Calculated properties

Calculations on zinc blende AlN with PET-OMat-S (machine-learned potential) yield a mean atomic volume of 10.7 Å³ per atom. When AlN (P63mc) is measured, the volume is 10.43 Å³/atom (diffraction).

With GGA-PBEsol, we obtain for O substituting for N (site 2 of 5) in Zr8C3N5 [Cm] (20% O) a density of states within about 0.4 eV of the Fermi energy of 0.275 states/eV per atom.

With GGA-PBEsol, we obtain for a Ga_Mg center (next to 1 Se and 3 Te) in CdMg3SeTe3 [Pmm2] (1 of 12 replaced) (remark: doubtful) a net magnetic moment of the simulation cell (spin only) of 0.498 μB and a max. atomic spin moment m_s of 0.116 μB.

With PBE0@PBE, we obtain for the (010) face of Al2GeSiO7 [Cm] (d_slab = 11.8 Å) a calculated band gap E_g of 5.59 eV.

Calculations on the (110) surface of diamond cubic Si [Fd-3m] (9.7 Å film, hydrogen-capped) with GGA-PBEsol yield an E_vac − E_VBM of 4.68 eV.

Calculations on a Ta_W center in tungsten boride W2B [I4/mcm] (1 of 16 replaced) with r2SCAN+SOC yield a density of states within about 0.4 eV of the Fermi energy of 0.475 states/eV per atom.

Calculations on the (110) face of Cu-Sn compound CuSn4 [Ccce] (d_slab = 5.6 Å) with PET-MAD-S 1.6 (machine-learned potential) (remark: doubtful) yield a γ_surf of 0.40 J/m^2.

Calculations on the (101) face of Co-Sn compound CoSn2 [I4/mcm] (d_slab = 4.1 Å) with r2SCAN+rVV10 yield a γ_surf of 1.05 J/m^2.

With PBE+D3(BJ), we obtain for a nanosheet of TiSnS2Se2 [Pm] (number of layers: 1) an E_f of -0.71 eV per atom.

With LDA, we obtain for the (100) surface of HfO2 [P42/nmc] (5.3 Å film) an electron affinity (EA) of 2.46 eV. When HfO2 (phase not stated) is measured, the electron affinity is 2.5 eV.

With HSE06, we obtain for the (110) surface of TiSnS4 [Imma] (10.0 Å film) an E_vac − E_VBM of 6.76 eV.

Calculations on the (11-20) surface of SnGe3 [R3m] (6.3 Å film, hydrogen-capped) with r2SCAN+rVV10 yield an E_vac − E_VBM of 4.77 eV.

Calculations on the (110) face of chalcopyrite ZnGeP2 [I-42d] (d_slab = 7.7 Å) with GGA-PBEsol yield an E_vac − E_VBM of 5.31 eV.

With GGA-PBEsol, we obtain for the (11-20) face of GeSiC [P3m1] (d_slab = 9.9 Å) an average distance from each atom to its closest neighbor of 1.972 Å, a film thickness (nucleus to nucleus) of 10.16 Å and a shortest interatomic distance of 1.814 Å.

Calculations on the (100) face of lanthanum nickel sulfide La2NiS4 [I4/mmm] (d_slab = 9.4 Å) with PW91 yield a net magnetization of 0.16 μ_B/atom.

Calculations on InAl3O6 [R3] with GGA-PBEsol yield a lattice parameter a of 4.965 Å, a c-axis lattice parameter of 13.32 Å, a ρ_calc of 5.111 g/cc, an average distance from each atom to its closest neighbor of 1.898 Å and an average bond length from Al to its 6 closest atoms of 1.936 Å.

Calculations on the (11-20) face of wurtzite BP [P63mc] (d_slab = 4.7 Å) with r²SCAN yield a calculated band gap E_g of 0.38 eV. In experiments on bulk BP (adamantine, F-43m), the band gap is 2.0 eV (300 K).

Calculations on the tin lead fluoride SnPbF4 [P4/mmm] with PET-MAD-S 1.6 (machine-learned potential) (remark: doubtful: the cell and its end members may not have kept one structure) yield an energy relative to the composition-weighted average of PbF2 and SnF2 in their Fm-3m forms of 1.234 meV/atom.

Calculations on As substituting for Si in Li2Si [R-3m] (1 in 8) with r²SCAN yield a lattice parameter a of 4.338 Å, a c-axis lattice parameter of 18.37 Å, a mean shortest interatomic distance from the doping site of 2.366 Å and a ΔV/V (per-atom volumes) of -0.485 %.

With SevenNet-l3i5+D3(BJ) (machine-learned potential), we obtain for a nanosheet of WMoS2Se2 [Cm] (number of layers: 1) an E_f of -0.70 eV per atom.

With GGA-PBE, we obtain for a H_i[0] center in ordered Si2.5Ge0.5C2 [I-4] (simulation box of 40 atoms) a largest host-atom relaxation distance of 0.712 Å.

Calculations on monoclinic CoSb2 [P21/c] with LDA yield a calculated band gap E_g of 0.00 eV. In experiments on it, the band gap is 0.17 eV (thermal gap).

With GGA-PBE, we obtain for the (100) face of ordered Ga0.5Al0.5As [Pmn21] (d_slab = 10.1 Å) an electron affinity (EA) of 4.28 eV.

Calculations on the (111) surface of vacancy-ordered double perovskite Rb2TiCl6 [Fm-3m] (17.7 Å film) with GGA-PBE yield an average distance from each atom to its closest neighbor of 2.625 Å, a film thickness (nucleus to nucleus) of 14.62 Å and a shortest interatomic distance of 2.343 Å.

With r²SCAN, we obtain for TaW6 [Fmmm] a lattice parameter a of 3.182 Å, a cell length b of 4.507 Å, a c-axis lattice parameter of 31.52 Å, a ρ_calc of 18.87 g/cc, an average distance from each atom to its closest neighbor of 2.737 Å and a shortest interatomic distance of 2.731 Å.

With HSEsol, we obtain for a Cu_Zn center in a sheet of zinc gallium sulfide ZnGa2S4 (1 of 4 replaced) an E_vac − E_VBM of 5.27 eV.

Calculations on the (010) face of orthorhombic NiGe [Pnma] (d_slab = 6.9 Å) with WC yield a density of states within about 0.2 eV of the Fermi energy of 0.468 states/eV per atom.

Calculations on the (110) face of zinc blende ZnSe [F-43m] (d_slab = 8.1 Å) with LDA+U yield an E_vac − E_VBM of 6.10 eV. When it is measured, the ionisation energy is 6.82 eV ((110) face, photothreshold).

With GGA-PBEsol, we obtain for ordered Hf0.5Zr0.5N [P-6m2] a density of states within about 0.4 eV of the Fermi energy of 0.256 states/eV per atom.

Calculations on P substituting for N (site 1 of 2) in Hf4N3 [I4/mmm] (16.7% P) with GGA-PBE yield a density of states within about 0.4 eV of the Fermi energy of 0.472 states/eV per atom.

Calculations on ordered Mg0.25Zn0.75S [P-43m] with LDA yield a calculated band gap E_g of 2.20 eV. Experiment gives Mg0.25Zn0.75S (alloy, P63mc) a band gap of 3.95 eV (film, 300 K, optical transmission).

With SevenNet-l3i5 (machine-learned potential), we obtain for SbVSe4 [Imma] (remark: without LO-TO splitting) a maximum zone-center phonon frequency (no LO-TO splitting) of 229 cm⁻¹.